formula & symmetry & method & result & observed \\
\hline
β-TeO3 & - & r²SCAN & average volume per atom 11.5 Å^3/atom & volume = 11.27 Å³/atom (diffraction) \\
Nb3W & Fm-3m & PBEsol & crystal density 11.36 g/cm3; average distance from each atom to its closest neighbor 2.800 Å; lattice parameter along the a axis 6.467 Å; average distance from Nb to its 8 nearest neighbors 2.800 Å; average distance from W to its 8 nearest neighbors 2.800 Å & - \\